First-principles data

Crystal; Symmetry; System; Functional; Remark; Result; observed
rhombohedral Ag1 Br6 Na2 Tl1; R3; -; HISS; -; "shear modulus (Hill average) 5.58 GPa; Young's modulus (Hill average) 15.50 GPa; elastic constant C11 31.92 GPa; elastic constant C12 21.04 GPa; elastic constant C13 18.17 GPa; elastic constant C33 32.93 GPa"; -
monoclinic Ag1 Cu1 Y1; C2/m; -; MACE-MPA-0 (machine-learned potential); -; "shear modulus (Hill average) 24.34 GPa; Young's modulus (Hill average) 65.92 GPa; Poisson's ratio (Hill average) 0.354; longitudinal speed of sound in a polycrystal 3.891 km/s; transverse speed of sound in a polycrystal 1.849 km/s; elastic Debye temperature 227.2 K"; -
rhombohedral Pt4 S7 Te1; R3m; -; DFT (PBEsol); -; "shear modulus (Hill average) 25.07 GPa; Young's modulus (Hill average) 64.82 GPa; elastic constant C11 87.80 GPa; elastic constant C12 33.25 GPa; elastic constant C13 31.97 GPa"; -
NaRhTe2; P-3m1; -; PET-MAD-S 1.6 (machine-learned potential); -; "shear modulus (Hill average) 22.20 GPa; Young's modulus (Hill average) 57.49 GPa; elastic constant C11 97.72 GPa; elastic constant C12 39.25 GPa; elastic constant C13 31.06 GPa; elastic constant C33 50.15 GPa"; -
powellite (calcium molybdate); -; -; DFT (PBEsol); -; "shear modulus (Hill average) 36.53 GPa; Young's modulus (Hill average) 95.44 GPa; elastic constant C11 144.5 GPa; elastic constant C12 65.41 GPa; elastic constant C13 49.21 GPa"; shear modulus 40 GPa (tetragonal, single crystal, 298 K, Hill average of single-crystal constants, adiabatic, ultrasonic pulse), Young's modulus 103 GPa, C11 144.7 GPa (tetragonal, single crystal, 298 K), C12 64.8 GPa (single crystal, 293 K), C13 46.6 GPa (tetragonal, single crystal, 298 K)
Al3InSb2Bi2; Fmm2; -; PET-OMat-S (machine-learned potential); -; "shear modulus (Hill average) 21.86 GPa; Young's modulus (Hill average) 55.61 GPa; highest zone-centre vibration of the computed cell 295.7 cm⁻¹; energy of mixing from In2SbBi and Al2SbBi in the P-4m2 structure 6.269 meV/atom; Poisson's ratio (Hill average) 0.272; longitudinal speed of sound in a polycrystal 3.615 km/s"; -
rhombohedral Cl1 F6 K1; R-3; -; SevenNet-l3i5 (machine-learned potential); doubtful; "shear modulus (Hill average) 9.94 GPa; Young's modulus (Hill average) 25.86 GPa; elastic constant C11 30.86 GPa; elastic constant C12 15.64 GPa; elastic constant C13 14.00 GPa; elastic constant C33 49.47 GPa"; -
rhombohedral As1 C1 Ta2; R3m; -; PET-MAD-S 1.6 (machine-learned potential); -; "shear modulus (Hill average) 111.5 GPa; Young's modulus (Hill average) 280.5 GPa; elastic constant C11 313.2 GPa; elastic constant C12 101.5 GPa; elastic constant C13 148.9 GPa; elastic constant C33 315.0 GPa"; -
cubic Mg1 Pd2 Ti1; Fm-3m; -; SevenNet-0 (machine-learned potential); -; "shear modulus (Hill average) 12.82 GPa; Young's modulus (Hill average) 37.12 GPa; elastic constant C11 126.0 GPa; elastic constant C12 116.3 GPa; elastic constant C44 23.96 GPa; Poisson's ratio (Hill average) 0.448"; -
scheelite-type barium tungstate; I4₁/a; started as I41/a; DFT (PBEsol); -; "shear modulus (Hill average) 25.12 GPa; Young's modulus (Hill average) 66.54 GPa; elastic constant C11 98.10 GPa; elastic constant C12 59.65 GPa; elastic constant C13 44.13 GPa"; -
monoclinic Al4 Mo1 Ti3; C2; -; MACE-MPA-0 (machine-learned potential); doubtful: the cell is unstable against strain in DFT; "shear modulus (Hill average) 59.25 GPa; Young's modulus (Hill average) 154.7 GPa; Poisson's ratio (Hill average) 0.306; longitudinal speed of sound in a polycrystal 6.815 km/s; transverse speed of sound in a polycrystal 3.605 km/s; elastic Debye temperature 477.9 K"; -
antifluorite magnesium stannide; -; -; PET-OMAD-S (machine-learned potential); -; "shear modulus (Hill average) 21.90 GPa; Young's modulus (Hill average) 56.61 GPa; elastic constant C11 69.25 GPa; elastic constant C12 33.57 GPa; elastic constant C44 25.12 GPa; highest zone-centre vibration of the computed cell 259.7 cm⁻¹"; shear modulus 34.2 GPa (single crystal, isotropic average of measured single-crystal elastic constants), C11 82.4 GPa (sound velocities), C12 20.8 GPa (sound velocities), C44 36.6 GPa
SrGa2H2; P-3m1; -; PET-OMAD-S (machine-learned potential); -; "shear modulus (Hill average) 37.35 GPa; Young's modulus (Hill average) 88.11 GPa; elastic constant C11 118.4 GPa; elastic constant C12 31.51 GPa; elastic constant C13 19.74 GPa; elastic constant C33 59.75 GPa"; -
orthorhombic Cu1 Hf1; Pmma; -; PET-OMAD-S (machine-learned potential); doubtful; "shear modulus (Hill average) 31.87 GPa; Young's modulus (Hill average) 88.18 GPa; Poisson's ratio (Hill average) 0.384; longitudinal speed of sound in a polycrystal 3.706 km/s; transverse speed of sound in a polycrystal 1.610 km/s; elastic Debye temperature 213.3 K"; -
trigonal Al2 As3 Ga4 Sb3; P3m1; -; DFT (PBEsol); -; "shear modulus (Hill average) 33.97 GPa; Young's modulus (Hill average) 85.66 GPa; elastic constant C11 110.7 GPa; elastic constant C12 39.30 GPa; elastic constant C13 29.65 GPa; elastic constant C33 118.9 GPa"; -
cubic Sc1 W4 Zr1; F-43m; -; PET-OMAD-S (machine-learned potential); -; "shear modulus (Hill average) 74.84 GPa; Young's modulus (Hill average) 199.5 GPa; elastic constant C11 283.4 GPa; elastic constant C12 156.9 GPa; elastic constant C44 83.75 GPa; Poisson's ratio (Hill average) 0.333"; -
rhombohedral Mg1 O6 Sn2 Zn1; R3; -; MACE-MPA-0 (machine-learned potential); -; "shear modulus (Hill average) 57.71 GPa; Young's modulus (Hill average) 153.1 GPa; elastic constant C11 269.2 GPa; elastic constant C12 125.2 GPa; elastic constant C13 84.11 GPa; elastic constant C33 215.7 GPa"; -
K3RbPd2O4; Cm; -; DFT (PBEsol); -; "shear modulus (Hill average) 21.25 GPa; Young's modulus (Hill average) 57.03 GPa; highest zone-centre vibration of the computed cell 528.6 cm⁻¹; energy of mixing from Rb2PdO2 and K2PdO2 in the Immm structure 4.060 meV/atom; Poisson's ratio (Hill average) 0.342; longitudinal speed of sound in a polycrystal 4.258 km/s"; -
trigonal Ge4 Se7 Te1; P3m1; -; r2SCAN meta-GGA; -; "shear modulus (Hill average) 11.96 GPa; Young's modulus (Hill average) 31.13 GPa; highest zone-centre vibration of the computed cell 271.4 cm⁻¹; Poisson's ratio (Hill average) 0.301; longitudinal speed of sound in a polycrystal 2.797 km/s; transverse speed of sound in a polycrystal 1.491 km/s"; -
rhombohedral Ba2 Fe1 Ga1; R3m; -; MACE-MPA-0 (machine-learned potential); -; "shear modulus (Hill average) 8.08 GPa; Young's modulus (Hill average) 20.82 GPa; elastic constant C11 35.30 GPa; elastic constant C12 12.92 GPa; elastic constant C13 7.40 GPa; elastic constant C33 24.63 GPa"; -
monoclinic Ag5 Ba2 Bi1 Se6; C2/m; -; PET-MAD-S 1.6+D3(BJ) (machine-learned potential); -; "shear modulus (Hill average) 19.82 GPa; Young's modulus (Hill average) 52.39 GPa; highest zone-centre vibration of the computed cell 224.0 cm⁻¹; Poisson's ratio (Hill average) 0.322; longitudinal speed of sound in a polycrystal 3.299 km/s; transverse speed of sound in a polycrystal 1.691 km/s"; -
cubic Ga2 O1 Sc6; Fm-3m; -; MACE-MPA-0 (machine-learned potential); -; "shear modulus (Hill average) 47.34 GPa; Young's modulus (Hill average) 118.0 GPa; elastic constant C11 123.8 GPa; elastic constant C12 54.65 GPa; elastic constant C44 58.45 GPa; Poisson's ratio (Hill average) 0.247"; -
CaThF6; Fm-3m; -; DFT (PBEsol); -; "shear modulus (Hill average) 20.35 GPa; Young's modulus (Hill average) 54.24 GPa; elastic constant C11 141.7 GPa; elastic constant C12 10.20 GPa; elastic constant C44 6.67 GPa"; -
orthorhombic C4 V1 W3; Pmm2; -; PET-OMat-S (machine-learned potential); -; "shear modulus (Hill average) 236.3 GPa; Young's modulus (Hill average) 578.9 GPa; Poisson's ratio (Hill average) 0.225; longitudinal speed of sound in a polycrystal 7.111 km/s; transverse speed of sound in a polycrystal 4.236 km/s; elastic Debye temperature 642.6 K"; -